{"formula": "triclinic Bi3SbO7", "sg": "P-1", "xc": "DFT-HSE06", "theoretical minimum direct energy gap [eV]": 3.54, "theoretical band gap with SOC [eV]": 3.21, "experiment": "band gap = 2.71 eV (powder, UV-vis diffuse reflectance)"}
{"formula": "(0001)-oriented rhombohedral RbSrCl3 surface", "sg": "R-3", "xc": "r²SCAN+rVV10", "surface energy [J/m2]": 0.21}
{"formula": "rhombohedral Ba3(AsO4)2 (barium arsenate)", "sg": "R-3m", "case": "(0001) face", "xc": "DFT-r2SCAN", "IP [eV]": 4.88}
{"formula": "zinc-blende magnesium telluride", "xc": "DFT-r2SCAN", "shear modulus [GPa]": 14, "E [GPa]": 36}
{"formula": "monoclinic BaSI", "sg": "C2/m", "xc": "r²SCAN+rVV10", "shear modulus [GPa]": 11, "E [GPa]": 28}
{"formula": "β-K2Te2", "sg": "P63/mmc", "xc": "r²SCAN+rVV10", "compression modulus [GPa]": 15}
{"formula": "cubic MgCuP", "sg": "F-43m", "xc": "DFT-r2SCAN", "ΔHf [eV per atom]": -0.40}
{"formula": "Mn2CoSn", "sg": "Imm2", "case": "(010) surface", "xc": "DFT-r2SCAN", "surface energy [J/m2]": 1.29}